compound  symmetry  system  method  remark  highest zone-center phonon frequency [cm⁻¹]  measured
Mg4Si3GeN8  P1  -  DFT (r2SCAN)  without LO-TO splitting  938  -
zinc telluride  -  (001) biaxial strain, ε = -0.5%  DFT (r2SCAN)  without LO-TO splitting  178  unstrained ZnTe (zinc blende, F-43m): highest zone-centre phonon = 177 cm⁻¹ (single crystal, 300 K, off-resonance Raman)
Rb2H2Se  C2/c  fixed Rb2H2Te cell  DFT-PBEsol  without LO-TO splitting  4070  -
Sr-Ti-Ir-Ga compound SrTiIrGa  F-43m  -  DFT-PBEsol  without LO-TO splitting  217  -
Ca-Rh-Cu-Ga compound Ca2RhCuGa  Imm2  -  DFT (r2SCAN)  without LO-TO splitting  231  -
Hg5Se4Te  R3m  on the lattice of Cd5Se4Te  PET-OMat-S (machine-learned potential)  without LO-TO splitting  169  -
Cd2SiTe4  I-42m  -  MACE-MPA-0+D3(BJ) (machine-learned potential)  without LO-TO splitting  352  -
SrVF6 (strontium vanadium fluoride)  R-3m  (11-20) biaxial strain, ε = -1%  SevenNet-l3i5+D3(BJ) (machine-learned potential)  without LO-TO splitting  590  -